{"compound": "triclinic C8H16CuN4O2", "space_group": "P-1, no. 2", "method": "r2SCAN+rVV10", "electrons per atom (filled shells, C 2p)": 2.8, "band centre from the valence band top (filled shells, C 2p) [eV]": -5.66, "electrons per atom (filled shells, O 2p)": 4.6, "band centre from the valence band top (filled shells, O 2p) [eV]": -4.80}
{"compound": "monoclinic Tl2SrPu3O12", "space_group": "C2/m, no. 12", "method": "r2SCAN", "energy above hull [meV/atom]": 96, "cohesive energy [eV/atom]": 5.09, "density [g/cm³]": 7.82, "formation energy with spin-orbit coupling [eV/atom]": -2.389}
{"compound": "ScZrGe", "space_group": "P4/nmm", "method": "r2SCAN", "unscreened plasma energy of free electrons [eV]": 3.03, "least unscreened plasma energy over polarisations [eV]": 1.88, "lowest plasmon [eV]": 16.16, "sunlight absorbed by an opaque piece [%]": 48, "daylight through a 10 nm film [%]": 21, "width of hyperbolic range [eV]": 0.00}
{"compound": "monoclinic Y2VCoSi2C", "space_group": "Cm, no. 8", "method": "r2SCAN", "mean Bader basin volume (Y) [Å³]": 14.8, "mean Bader basin volume (V) [Å³]": 11.3, "mean Bader basin volume (Co) [Å³]": 14.4, "mean Bader basin volume (Si) [Å³]": 21.4, "mean Bader basin volume (C) [Å³]": 14.3}
{"compound": "hexagonal Cs3As (caesium arsenide)", "space_group": "P63cm, no. 185", "method": "r2SCAN+rVV10", "volume [Å³ per atom]": 45.4, "observed": "volume = 46.77 Å³/atom (293 K, diffraction)"}
{"compound": "orthorhombic CeRu2Al10", "space_group": "Cmcm, no. 63", "method": "r2SCAN", "permittivity at 633 nm (ε1)": 8.1, "permittivity at 633 nm (ε2)": 30}
{"compound": "Sr2CuP2", "space_group": "C2/m", "method": "r2SCAN", "bulk over shear modulus": 1.51, "longitudinal sound speed [km/s]": 5.14, "transverse sound speed [km/s]": 3.05, "mean sound speed [km/s]": 3.38, "Debye temperature [K]": 354, "minimum lattice thermal conductivity [W/(m K)]": 0.77}
{"compound": "YRh4In", "space_group": "F-43m", "method": "r2SCAN", "mean Bader charge (Y) [e]": 1.71, "mean Bader charge (Rh) [e]": -0.56, "mean Bader charge (In) [e]": 0.51}